Computed values

| Crystal | Symmetry | System | Theory | Result | experiment |
|---|---|---|---|---|---|
| triclinic Al3Cl13Cs2Li2 | P1 | - | r2SCAN+rVV10 | energy relative to competing phases 39 meV atom⁻¹ | - |
| LiThAgP2 | P3m1 | - | r2SCAN+rVV10 | crystal density 6.63 g/cm³; energy relative to competing phases -4 meV atom⁻¹; E_coh per atom 4.67 eV per atom | - |
| orthorhombic As2CdNa2Sr | Pmc21 | - | r2SCAN meta-GGA | net spin moment 0.00 Bohr magnetons per atom | - |
| Li2O2 | P21/c | - | r2SCAN meta-GGA | calculated band gap E_g 3.50 eV | Li2O2 (P63/mmc): optical gap 3.0 eV (powder, 295 K, UV/Vis diffuse reflectance) |
| tetragonal yttrium diselenide | P4/nmm | - | GGA-PBE | incompressibility 76 GPa | - |
| RbCoO2 | P4/nmm | - | PBE0 | DFT-PBE0 energy gap E_g 4.08 eV | - |
| CsCl-type CoSi | Pm-3m | no spin | r2SCAN meta-GGA | ΔH_f -0.26 eV per atom | CoSi (P213): formation enthalpy -100 kJ/mol (298 K) |
| monoclinic F4FeMn | P2/m | - | r2SCAN+U | ΔH_f -2.69 eV per atom | - |